Computed values

With DFT (PBEsol), we obtain for Mg₂HfO₄ (C2/m) (-2.25% equibiaxial strain in (100), other strain components zero) a lowest optical-branch frequency at the BZ center (negative for an imaginary mode) of 151.6 cm-1, an average high-frequency dielectric constant of 3.449 and a directionally averaged long-wavelength refractive index of 1.857.
Calculations on Mo₃Ge₂Si₄ (C222) with DFT (PBEsol) yield a lowest optical-branch frequency at the BZ center (negative for an imaginary mode) of 149.2 cm-1.
Calculations on Ti₂W₂Ru (I4/mmm) with hybrid DFT (HSE06) yield a lowest optical-branch frequency at the BZ center (negative for an imaginary mode) of 92.80 cm-1.
With DFT (PBEsol), we obtain for BaMgS2O8 (R-3) (-1.2% biaxial strain in the (10-10) plane) a lowest optical-branch frequency at the BZ center (negative for an imaginary mode) of 96.37 cm-1, an average high-frequency dielectric constant of 2.829 and a directionally averaged long-wavelength refractive index of 1.682.
Calculations on rock-salt InP (Fm3̄m) (-1% isotropic strain within the (110) plane) with vdW-DF-C09 yield a lowest optical-branch frequency at the BZ center (negative for an imaginary mode) of 170.8 cm-1.
Calculations on CdZnTe2 (Pmm2) (+1% biaxial strain in the (001) plane) with bond-order (force field) yield a lowest optical-branch frequency at the BZ center (negative for an imaginary mode) of 35.89 cm-1.
With GAM, we obtain for LaPt₂Ge₂ (I4/mmm) a lowest optical-branch frequency at the BZ center (negative for an imaginary mode) of 25.51 cm-1.
With DFT (r2SCAN), we obtain for TaTe4 (P4/mcc) (+2.25% shear strain between [110] and [001]) a lowest optical-branch frequency at the BZ center (negative for an imaginary mode) of 47.60 cm-1.
With PET-OMAD-S (machine-learned potential), we obtain for AuIn4AlTe8 (P-42m) a lowest optical-branch frequency at the BZ center (negative for an imaginary mode) of 23.70 cm-1, a directionally averaged lattice thermal conductivity κL at 300 K of 0.717 W/m-K, an in-plane (⊥ c) lattice thermal conductivity at 300 K of 0.863 W/m-K, a lattice thermal conductivity parallel to c (300 K) of 0.425 W/m-K and a κl,avg (300 K, no isotope scattering) of 0.721 W/m-K.
Calculations on ordered Al₀.₂₅Ga₀.₇₅P (P3m1) (+5.4% shear deformation between [0001] and [11̄00]) with GFN1-xTB (tight binding) yield a lowest optical-branch frequency at the BZ center (negative for an imaginary mode) of 56.89 cm-1.
Calculations on CdSnAs₂ (P4̄m2) with DFT (r2SCAN) yield a lowest optical-branch frequency at the BZ center (negative for an imaginary mode) of 44.65 cm-1, a directionally averaged lattice thermal conductivity κL at 300 K of 10.65 W/m-K, an in-plane (⊥ c) lattice thermal conductivity at 300 K of 11.25 W/m-K, a lattice thermal conductivity parallel to c (300 K) of 9.455 W/m-K and a κl,avg (300 K, no isotope scattering) of 10.96 W/m-K. When CdSnAs2 (I-42d) is measured, the thermal conductivity is 4 W/(m K) (298 K) and the thermal conductivity is 7.5 W/(m K) (polycrystal, 300 K).
With BEEF-vdW, we obtain for Lu₃Ni₂Au (P4/mmm) a lowest optical-branch frequency at the BZ center (negative for an imaginary mode) of 48.09 cm-1.